DFT results

With PET-OMAD-S (machine-learned potential), we obtain for hexagonal rhodium boride (Rh5B4) (space group P63/mmc, No. 194) a cell volume per atom of 11 Å^3/atom. Experimentally, Rh5B4 (P63/mmc) has a volume of 10.72 Å³/atom (diffraction).

Calculations on tetragonal ordered Nb0.25Ta0.75O2 (space group P4/mmm, No. 123) with DFT-PBEsol yield a calculated energy band gap of 0.0 eV.

Calculations on monoclinic zirconium niobium hafnium silicide (Zr2NbHfSi4) (space group Pm, No. 6) with DFT-PBEsol yield a mean density of states in a window of roughly ±0.2 eV centred on E_F of 0.405 states/eV per atom.

With r2SCAN+rVV10, we obtain for a freestanding sheet of antimony sulfide an electron affinity χ of 5.2 eV.

Calculations on cubic intermetallic YHg (space group Pm-3m, No. 221) (under biaxial strain of +2% in the (001) plane, other dimensions fixed) with DFT-PBEsol (remark: without LO-TO splitting) yield a highest-frequency Γ mode without LO–TO splitting of 90 cm^-1.

Calculations on monoclinic Sn2Si4CGe5 (space group Cm, No. 8) with PET-MAD-S 1.6 (machine-learned potential) yield a cell volume per atom of 21 Å^3/atom.

With DFT-PBEsol, we obtain for pyrite-type SnO2 (space group Pa-3) a cell parameter a of 5.117 angstrom, a theoretical density of 7.469 g cm⁻³ and a mean distance to the closest neighbouring atom of 2.090 angstrom. Measurements on SnO2 (cassiterite, P42/mnm) find a density of 6.9 g/cm³ (specific gravity).

With PBE+D3(BJ), we obtain for monoclinic cadmium gallium tin oxide (Cd3Ga2SnO8) (space group Cm, No. 8) ((100)-plane biaxial strain: +1%) (remark: doubtful) a reciprocal of the direction-averaged inverse hole effective mass of 3.802 m_e.